Simulation summary

orthorhombic Lu2Co3NiSi4 [#21] | PET-OMat-S (machine-learned potential) (remark: without LO-TO splitting) | ω_max(Γ) 436 1/cm
Rb2AgTlF6 [C2/m], +2% uniaxial strain along [100], other dimensions held | DFT-PBEsol (remark: doubtful) | orientationally averaged effective hole mass (harmonic average) 1.618 m0
monoclinic SrSn2 [#12] | hybrid DFT (HSE06) | near-Fermi-level density of states (DOS, window half-width ≈ 0.4 eV) 0.098 states/eV per atom
trigonal RbNiO6I [#149], at 4.5 GPa | revTPSS | volume per atom 14.5 Å³/atom
Tl3Ga3Se4Te2, freestanding sheet | DFT (LDA) (remark: doubtful) | EA 4.88 eV
rhombohedral LiNiC2O6 [#148] | DFT (r2SCAN) | D_calc 3.484 g/cm^3 | average nearest-neighbour interatomic distance 1.436 Å | unit-cell parameter a 4.547 Å | unit-cell edge length c 14.83 Å | ⟨d_NN⟩ (Ni site, 6-fold coordination) 1.983 Å
tetragonal Y2Cu4As5 [#139] | MS-PBEl | near-Fermi-level density of states (DOS, window half-width ≈ 0.4 eV) 0.296 states/eV per atom
monoclinic Ca2Si3O8 [#12] | SevenNet-l3i5 (machine-learned potential) | formation energy -2.80 eV per atom
PrMo2Si2C [P4/mmm], -2.25% biaxial strain in the (001) plane | vdW-DF3-opt1 | volume per atom 15.5 Å³/atom; vs measured: unstrained PrMo2Si2C (P4/mmm): volume = 16.01 Å³/atom (295 K, diffraction)
triclinic C26H10N4 [#2], at 6 GPa | r2SCAN+D3(BJ) | longest C–X distance (X = first-shell neighbor) 1.442 Å | volume strain ε_V -21.12 %
monoclinic C2H6Hg2O6S2 [#15], at 6 GPa | DFT (LDA) | m_e* 0.70 m0
Ca4PS2Cl [I4/mmm] | hybrid DFT (HSE06) | formation energy -2.04 eV per atom